Computed values

With DFT-r2SCAN, we obtain for Be4ZrTi [Immm] a cell length a of 3.725 Å, a b-axis lattice constant of 6.133 Å, a cell length c of 6.568 Å, a ρ_calc of 3.876 g/cm3, a nearest-neighbor distance averaged over all atoms of 2.310 Å and a minimum first-shell coordination distance d_min of Ti of 2.567 Å.
Calculations on Zn6TiO8 [Fm-3m] with DFT-HSE06 yield a calculated lowest direct band-gap energy E_dir of 3.299 eV.
With DFT-r2SCAN, we obtain for Ga2Al5As7 [R3m] a wavenumber of the lowest-lying optical phonon at the Brillouin zone centre (negative if imaginary) of 39.48 cm^-1, a lattice thermal conductivity (κxx + κyy + κzz)/3 at 300 K of 42.63 W m⁻¹ K⁻¹, a lattice thermal conductivity perpendicular to the c axis at 300 K of 49.44 W m⁻¹ K⁻¹, a phonon thermal conductivity along the c-axis at 300 K of 28.99 W m⁻¹ K⁻¹ and a direction-averaged lattice contribution to the thermal conductivity at 300 K with every element isotopically pure of 43.04 W m⁻¹ K⁻¹.
Calculations on platinum silicide (PtSi) [Pm-3m] (at the lattice parameters of RuSi) with DFT-HSE06 yield a DOS within ~0.2 eV of EF of 0.203 states/eV per atom and a mean carrier speed at the Fermi energy of 13.18 10⁵ m/s.
With CAM-B3LYP, we obtain for La2TiInO6 [R-3] a calculated energy gap of 5.98 eV.
Calculations on HfNb2Au9 [P-3m1] with MACE-MPA-0 (machine-learned potential) yield an atomic volume of 18.4 A^3/atom.
With DFT-r2SCAN, we obtain for SrMg2ZnGa [I4mm] a formation enthalpy of -0.28 eV atom⁻¹.
With TASK, we obtain for Ga4AlSb5 [I-4m2] a hole effective mass (harmonic mean over directions) of 0.113 m₀.
With DFT-r2SCAN, we obtain for Ga5P3As2 [Imm2] a bulk modulus B0 of 82 GPa.
Calculations on KGaGe [P6_3/mmc] with DFT-r2SCAN yield a hole effective mass (harmonic mean over directions) of 0.072 m₀.
Calculations on NiAlSb [F-43m] with DFT (LDA) yield a DOS within ~0.2 eV of EF of 0.275 states/eV per atom and a mean carrier speed at the Fermi energy of 6.978 10⁵ m/s.
With DFT-PBEsol, we obtain for Co4HfZrSi4 [Cmmm] (remark: without LO-TO splitting) an ω_max(Γ) of 524 cm^-1.
With MACE-MPA-0 (machine-learned potential), we obtain for wurtzite InP [P63mc] (remark: without LO-TO splitting) an ω_max(Γ) of 319 cm^-1. Experimentally, InP (F-43m) has a highest zone-centre phonon of 304 cm⁻¹ (at room temperature, by Raman scattering, on a single crystal).
Calculations on ZnGe4O9 [C2] with MACE-MPA-0 (machine-learned potential) yield an atomic volume of 12.0 A^3/atom.
With DFT-PBEsol, we obtain for MgPbCdSnTe4 [P2/m] a wavenumber of the lowest-lying optical phonon at the Brillouin zone centre (negative if imaginary) of 28.08 cm^-1.
Calculations on K4Na2AsSb [P-6m2] with r²SCAN+rVV10 yield a hole effective mass (harmonic mean over directions) of 0.716 m₀.
With rVV10, we obtain for Sn2P2Te5 [P-3m1] a Voigt–Reuss–Hill shear modulus of 25.12 GPa, a Hill-averaged Young's modulus of 62.80 GPa, an elastic constant C11 of 80.53 GPa, an elastic constant C12 of 23.50 GPa, an elastic constant C13 of 30.65 GPa and an elastic constant C33 of 51.87 GPa.
Calculations on La4Mg3Ga [R-3m] (at 2 GPa) with PET-OMAD-S (machine-learned potential) yield a wavenumber of the lowest-lying optical phonon at the Brillouin zone centre (negative if imaginary) of 43.52 cm^-1.
Calculations on Cu2CdPbSe2Te2 [Fmm2] (at 2 GPa) with DFT (LDA) yield a wavenumber of the lowest-lying optical phonon at the Brillouin zone centre (negative if imaginary) of 39.08 cm^-1.
With DFT-HSE06, we obtain for HfNb2Si2C5 [P3m1] an atomic volume of 12.9 A^3/atom.
Calculations on Pb2CdSe2Te [P-3m1] with DFT-PBEsol yield an elastic constant C13 of 43.99 GPa, an elastic constant C33 of 76.56 GPa, an elastic constant C44 of 29.03 GPa, a Voigt-Reuss-Hill Poisson ratio ν_VRH of 0.328, a vL (polycrystal) of 3.220 km/s and a polycrystalline transverse sound velocity of 1.631 km/s.
Calculations on Nb3C2As [P63/mmc] with DFT-PBEsol yield a bulk modulus B0 of 238 GPa.
With rev-vdW-DF2, we obtain for Te2Se [R3m] a wavenumber of the lowest-lying optical phonon at the Brillouin zone centre (negative if imaginary) of 89.07 cm^-1.
Calculations on MgCu2In [P4/mmm] with DFT-HSE06 (remark: without LO-TO splitting) yield an ω_max(Γ) of 248 cm^-1.
Calculations on Zn4HfSn3O12 [P-1] with DFT-r2SCAN yield a formation enthalpy of -1.98 eV atom⁻¹.
Calculations on TiPt5 [Cmmm] with rev-vdW-DF2 (remark: doubtful: it includes the strain energy of another functional's geometry) yield a formation enthalpy of -0.62 eV atom⁻¹.
With PET-OMAD-S (machine-learned potential), we obtain for HgZn3S4 [P-4m2] a formation enthalpy of -0.66 eV atom⁻¹.
Calculations on hcp indium [P6_3/mmc] with vdW-DF-C09 (remark: doubtful) yield a mean carrier speed at the Fermi energy of 13.01 10⁵ m/s.
Calculations on VSi [Pnma] with DFT-r2SCAN yield an atomic volume of 13.0 A^3/atom.
With HISS, we obtain for Heusler MnRu2Sn (remark: not the ground state) a magnetization M of 0.92 μB/atom.
With DFT-PBEsol, we obtain for ZrTaSi [P4/nmm] an electrical resistivity at 300 K of 15.7 uOhm cm.
With HSE06+BSE, we obtain for HfThCl8 [I-4m2] ((110) biaxial strain, ε = +0.5%) (remark: doubtful) an electron–hole binding energy of the lowest direct excitonic state of 0.826 eV and a BSE refractive index at 589 nm of 2.168.